* NaGaO2 [P3m1]: PBE+D3 calculated smallest direct gap 0.189 eV
* ordered In0.5Ga0.5P0.5As0.5 [Pmm2]: r2SCAN+D3(BJ) calculated smallest direct gap 0.508 eV
* InGa3N4 [Amm2]: HSE06@PBE calculated smallest direct gap 1.735 eV [experiment: In0.25Ga0.75N (alloy, wurtzite, P63mc): band gap = 2.71 eV (film, spectroscopic ellipsometry)]
* ordered In0.125Al0.875N [P3m1], at the lattice parameters of GaAl7N8: HSE06@PBE calculated smallest direct gap 2.732 eV
* Ga6AlN7 [C2/m], -0.5% biaxial strain in the (100) plane: DFT (PBE) calculated smallest direct gap 0.983 eV
* AlAsO4 [P3121], on the lattice of GaAsO4: HSE06@PBE calculated smallest direct gap 5.944 eV
* TiO2 [P3_121], uniaxially strained by +1% along [0001], zero transverse strain: WC calculated smallest direct gap 3.463 eV [experiment: unstrained TiO2 (anatase, I41/amd): smallest direct gap = 3.5 eV]
* ordered CaHf0.5Zr0.5O3 [Fm-3m]: HSE06@PBE calculated smallest direct gap 5.408 eV
* B1 LiCl: HSE06@PBE calculated smallest direct gap 7.880 eV [experiment: band gap = 9.4 eV (rock salt, mostly low-temperature values)]
* GeSe, two-dimensional structure, isotropic in-plane strain of +0.5%: r2SCAN meta-GGA calculated smallest direct gap 1.046 eV
* CPH6F, two-dimensional structure: HSE06@PBE calculated smallest direct gap 5.878 eV
* scheelite SrWO4 [I41/a], +2.4% uniaxial strain along [001]: HSE06@PBE calculated smallest direct gap 6.242 eV
* fergusonite YTaO4 [C2/c]: PBE0@PBE calculated smallest direct gap 6.796 eV [experiment: band gap = 5.0 eV (transmittance)]
* ordered CdS0.25Se0.5Te0.25 [P3m1]: HSE06 hybrid DFT calculated smallest direct gap 0.907 eV
* LaYAl2O6 [I-42m]: RPBE calculated smallest direct gap 3.770 eV
* ordered ZrGe0.5Si0.5O4 [I-4]: DFT (PBEsol) calculated smallest direct gap 4.238 eV
* ScInO3 [R32], -4.5% biaxial strain in the (0001) plane, other dimensions held: DFT (PBE) calculated smallest direct gap 3.712 eV
* perovskite CsCaF3, shear strain of +2.25% between the [110] and [001] directions: r2SCAN meta-GGA calculated smallest direct gap 8.058 eV
* Sc3AlO6 [R3]: DFT (PBE) calculated smallest direct gap 4.454 eV
* CuInO2 [P6_3/mmc], at the lattice parameters of CuScO2: HSE06 hybrid DFT calculated smallest direct gap 3.098 eV
* Ba2ZrSnO6 [Fm-3m]: HSEsol calculated smallest direct gap 5.950 eV [experiment: BaZr0.5Sn0.5O3 (alloy, Pm-3m): band gap = 4.2 eV (UV-vis diffuse reflectance at room temperature)]
* Mg3Ti2O7 [Cmc2_1], (001)-plane biaxial strain: +2.4%: DFT (PBEsol) calculated smallest direct gap 2.881 eV
* ordered In0.375Ga0.25Al0.375P [Cm], (001)-plane biaxial strain: +1.5%: DFT (PBEsol) calculated smallest direct gap 1.314 eV
* tetragonal SrHfO3 [I4/mcm]: DFT-LDA calculated smallest direct gap 4.022 eV [experiment: SrHfO3 (Pnma): band gap = 6.1 eV (film, spectroscopic ellipsometry)]
* MnAlO3 [P-1], (001)-plane biaxial strain: +1.2%: DFT (PBE) calculated smallest direct gap 1.350 eV
* ordered Al0.5Ga0.5BN2 [Amm2], uniaxially strained by +2% along [001], zero transverse strain: HSE06@PBE calculated smallest direct gap 4.624 eV
* HfPtS4 [P2/m], -3.6% biaxial strain in the (100) plane, other dimensions held: HSE06@PBE calculated smallest direct gap 1.634 eV
* MoSTe [R3m], uniaxially strained by +1% along [1-100]: HSE06@PBE calculated smallest direct gap 1.827 eV
* In2GeSiO7 [Cm], +2.25% shear strain between [001] and [010]: HSE06@PBE calculated smallest direct gap 4.324 eV
* ordered PbZr0.5Ti0.5O3 [P4/mmm], at the lattice parameters of Ba2ZrTiO6: HSEsol calculated smallest direct gap 3.243 eV
* HfSi5N8 [Pm], (001)-plane biaxial strain: +3.6%: HSE06@PBE calculated smallest direct gap 4.507 eV
* CdSe [P3_221]: DFT-LDA calculated smallest direct gap 0.519 eV [experiment: CdSe (P63mc): band gap = 1.7 eV (bulk)]